First-principles data

In the lab, unstrained SrTiO3 (Pm-3m) shows a volume of 11.91 Å³/atom (diffraction). Within DFT-PBE, SrTiO3 (space group Amm2) (-1% biaxial strain in the (010) plane) is found to have a volume of 12.2 Å³ per atom.
AlGaO3 (space group R3c) (+3.6% biaxial strain in the (0001) plane) was studied in DFT-PBE, where its volume equals 10.0 Å³ per atom.
Within DFT-PBE, HfWSe5 (space group Pmn21) (at 2.5 GPa) is found to have a volume of 29.3 Å³ per atom.
ordered Hf<sub>0.5</sub>Zr<sub>0.5</sub>O<sub>2</sub> (space group P2<sub>1</sub>, #4) (+1.2% equibiaxial strain in (001)) was studied in DFT-PBEsol, where its volume equals 11.3 Å³ per atom.
When NaNbO3 (Pbcm) is measured, the volume is 11.88 Å³/atom (diffraction). NaNbO<sub>3</sub> (space group Amm2, #38) was studied in DFT-PBEsol, where its volume equals 12.4 Å³ per atom.
Rb<sub>2</sub>PbSnI<sub>6</sub> (space group P4/mmm, #123) was studied in PET-MAD-S 1.6 (machine-learned potential), where its volume equals 49.2 Å³ per atom.
MnFe<sub>2</sub>Ni<sub>9</sub> (space group P-3m1, #164) was studied in PET-OMat-S (machine-learned potential), where its volume equals 11.1 Å³ per atom.
When unstrained FeS2 (Pnnm) is measured, the volume is 13.61 Å³/atom (diffraction). Within DFT-r2SCAN, marcasite FeS<sub>2</sub> (-2% equibiaxial strain in (001)) is found to have a volume of 13.1 Å³ per atom.
Within DFT-PBEsol, BiS<sub>3</sub> (space group R3m, #160) is found to have a volume of 24.5 Å³ per atom.
Li<sub>2</sub>Mn<sub>2</sub>BiO<sub>6</sub> (space group C2/m, #12) was studied in PBE+U, where its volume equals 12.5 Å³ per atom.
Within GFN1-xTB (tight binding), Co3Ni2Si10 (space group C2/m) is found to have a volume of 14.1 Å³ per atom.
ordered Sn<sub>0.125</sub>Si<sub>0.875</sub> (space group Amm2, #38) (-2% equibiaxial strain in (001)) was studied in DFT-r2SCAN, where its volume equals 21.2 Å³ per atom.
In the lab, unstrained AlN (P63mc) shows a volume of 10.43 Å³/atom (diffraction). AlN (+1.5% uniaxial strain parallel to [11-20]) was studied in DFT-PBE, where its volume equals 10.8 Å³ per atom.
Within PET-OMat-S (machine-learned potential), ordered Si<sub>0.5</sub>Ge<sub>0.5</sub> (space group Imm2, #44) is found to have a volume of 23.2 Å³ per atom.
In the lab, PbSe (Fm-3m) shows a volume of 28.45 Å³/atom (120 K, diffraction). Within DFT (LDA), zinc-blende PbSe is found to have a volume of 37.6 Å³ per atom.
Measurements on unstrained NiSi (Pnma) find a volume of 12.15 Å³/atom (diffraction). Within DFT-PBEsol, MnP-type NiSi (+0.8% equibiaxial strain in (001)) is found to have a volume of 11.9 Å³ per atom.
ordered Si<sub>1.5</sub>Ge<sub>0.5</sub>C (space group Cc, #9) (+1.2% equibiaxial strain in (001)) was studied in DFT-PBEsol, where its volume equals 13.5 Å³ per atom.
Within vdW-DF2, Ti4VN5 (space group Immm) is found to have a volume of 10.0 Å³ per atom.
Measurements on Ge (Fd-3m) find a volume of 22.64 Å³/atom (298 K, diffraction). Within GFN1-xTB (tight binding), lonsdaleite Ge is found to have a volume of 24.3 Å³ per atom.
Experiment gives GeO2 (P3221) a volume of 13.54 Å³/atom (298 K, diffraction). α-quartz GeO<sub>2</sub> was studied in rigid-ion Morse (force field), where its volume equals 16.6 Å³ per atom.
Within MACE-MPA-0 (machine-learned potential), Cu1 Mg1 O2 (space group Amm2) is found to have a volume of 11.1 Å³ per atom.
Within PET-OMat-S (machine-learned potential), Hf<sub>2</sub>Zn (space group I4/mmm, #139) is found to have a volume of 19.7 Å³ per atom.
Al<sub>3</sub>B<sub>3</sub>N<sub>4</sub>As<sub>2</sub> (space group P3m1, #156) (at a pressure of 1.5 GPa) was studied in r2SCAN+D3(BJ), where its volume equals 12.5 Å³ per atom.
TeSe (space group P4/mmm, #123) was studied in PBEsol+SOC, where its volume equals 26.5 Å³ per atom.